Crystal & Symmetry & Case & measured & Theory & Remark & Result \\
\hline
tetragonal aluminum gallium telluride (AlGaTe5) & I-4 & - & - & r²SCAN & - & atomic volume 33 Å³/atom \\
tetragonal calcium indium nitride (CaInN) & P4/nmm & with the lattice vectors of SrInN & - & r²SCAN & - & density of states N(E) averaged over approximately E_F ± 0.2 eV 0.138 states/eV per atom \\
tetragonal WO3 & P4/ncc & +1% biaxial strain in the (001) plane & unstrained WO3 (P21/c): density = 7.16 g/cm³ (crystalline, approximate); unstrained WO3 (P4/ncc): a = 5.288, c = 7.863 Å (diffraction) & r²SCAN & - & a-axis length 5.273 angstrom; c 7.919 angstrom; volumetric mass density 6.995 g/cm³; longest O bond length in the first coordination shell 1.900 angstrom; ε_⊥ (normal to the (001) plane) -0.353 % \\
rhombohedral indium sulfide (In2S3) & R-3c & +1.5% [0001]/[1-100] shear strain & unstrained In2S3 (tetragonal defect spinel, I41/amd): highest zone-centre phonon = 367 cm⁻¹ (Raman scattering) & HSE & without LO-TO splitting & maximum zone-center phonon frequency (no LO-TO splitting) 346 cm⁻¹ \\